First-principles data

MoZr2Ge2 in No. 127, (100) biaxial strain, ε = +1% by MACE-MPA-0 (machine-learned potential) -> V/N 18.0 A^3/atom
monoclinic gallium monotelluride by HSE06@PBE -> calculated lowest direct bandgap 1.562 eV; vs observed: band gap = 1.8 eV (0 K)
TiAgLaO4 in No. 129, under 9 GPa pressure by PET-OMAD-S (machine-learned potential) -> V/N 12.4 A^3/atom; vs observed: TiAgLaO4 (P4/nmm) at ambient pressure: volume = 13.31 Å³/atom (diffraction)
stishovite (silicon(IV) oxide) in No. 136 by non-SCC DFTB (tight binding) -> ΔE (vs. C2/m phase) -47.35 meV per atom
Pt2SnHfS8 in No. 12, ordering with C2/m symmetry, 33% of pairs unlike by PET-OMAD-S+D3(BJ) (machine-learned potential) -> total energy with respect to the C2/m configuration with 67% unlike-atom pairs -26.57 meV per atom
Pd5VTe in No. 123 by TM (remark: doubtful: it includes the strain energy of another functional's geometry) -> E_f -0.22 eV/atom
Ru3Ta4 in No. 191 by PBEsol+DMFT -> calculated VBM–CBM gap 0.00 eV
Pt8Ti in No. 139, uniaxial strain ∥ [110]: -2% by PET-MAD-S 1.6 (machine-learned potential) -> V/N 15.1 A^3/atom; vs observed: unstrained Pt8Ti (I4/mmm): volume = 14.96 Å³/atom (diffraction)
Nb11Ti in No. 65, uniaxial strain ∥ [100]: -3% by r2SCAN+SOC -> N(E) within ~0.4 eV of EF 1.380 states/eV per atom
Cu5Sn2S7 in No. 5, (100) biaxial strain, ε = -1.2% by DFT (PBEsol) -> N(E) within ~0.4 eV of EF 0.345 states/eV per atom, energy relative to the unstrained structure 1.752 meV per atom, mean in-plane normal stress in the tension-positive convention -1.138 GPa
Zr2HfSe6 in No. 163 by SG4 -> calculated VBM–CBM gap 0.31 eV
CoNiSi in Pnma, at 10 GPa by mTASK -> N(E) within ~0.4 eV of EF 0.689 states/eV per atom
Tl2SrBaI6 in No. 146, uniaxial strain ∥ [0001]: +4.5% by PBEsol+D3 (remark: doubtful: it relaxed to a cell whose proportions differ from the given one's by over 8%) -> calculated lowest direct bandgap 3.412 eV
WTi2B2 in No. 127 by rev-vdW-DF2 -> N(E) within ~0.2 eV of EF 0.428 states/eV per atom
Mg2Cd2Se3Te in C2 by PET-MAD-S 1.6+D3(BJ) (machine-learned potential) -> V/N 28.6 A^3/atom
AlIr3 in No. 140, under 10 GPa pressure by DFT (r2SCAN) -> relative volume change -3.022 %
InPdF6 in No. 14 by OFR2 (remark: doubtful: it includes the strain energy of another functional's geometry) -> E_f -1.89 eV/atom
barium cuprate in No. 65, +1.6% [010] uniaxial strain, lateral dimensions fixed by r2SCAN+rVV10 -> calculated VBM–CBM gap 0.00 eV
Al2TiLaO6 in No. 164, in the LaLuAl2O6 lattice by MS0 -> N(E) within ~0.2 eV of EF 0.379 states/eV per atom, spin polarization near EF 100 %, largest atomic spin magnetic moment 0.934 μB
In2Sc3N5 in No. 71 by DFT (PBEsol) -> bulk modulus 197 GPa
CdNa2SiSe4 in No. 121 by hybrid DFT (HSE06) -> V/N 28.1 A^3/atom
C46H44N6O2 in No. 2 by HSE06+D3(BJ) -> calculated lowest direct bandgap 1.244 eV
SiGeO4 in No. 4 by DFT (PBEsol) -> calculated VBM–CBM gap 3.80 eV
CdMgS2 in No. 156 by DFT (LDA) -> hole eff. mass (directional harmonic avg.) 0.489 m_0
FeTlSe2 in No. 12, -3% [010] uniaxial strain, lateral dimensions fixed by vdW-DF (remark: not the ground state; doubtful) -> N(E) within ~0.2 eV of EF 0.687 states/eV per atom
Co7Mo6 in No. 166 by r2SCAN+rVV10 -> total magnetic moment per atom 0.88 μ_B/atom
Al3Ga2As4Sb in No. 44 by DFT (r2SCAN) -> lattice parameter a 4.087 Å, b-axis lattice constant 4.087 Å, cell parameter along the c axis 28.80 Å, ρ_calc 4.433 g/cm³, mean nearest-neighbour distance 2.485 Å
Ti2FeAuCo2Al2 in P-4m2, -1.5% biaxial strain in the (001) plane by DFT (PBEsol) -> lattice parameter a 3.950 Å, cell parameter along the c axis 6.582 Å, ρ_calc 8.414 g/cm³, mean nearest-neighbour distance 2.517 Å, shortest Al–neighbor distance in the first coordination shell 2.505 Å, distance from Al to its farthest first-shell neighbor 3.010 Å
CoRb3H6 in No. 225 by DFT (PBEsol) -> E_f -0.25 eV/atom
FeCoC in P2/m, spins 90° spiral by DFT (PBEsol) -> mean nearest-neighbour distance 1.884 Å
Li3AcAs2 in P-3m1 by DFT (PBEsol) -> bulk modulus 51 GPa
Ag8Ni in No. 139 by DFT (r2SCAN) -> V/N 16.5 A^3/atom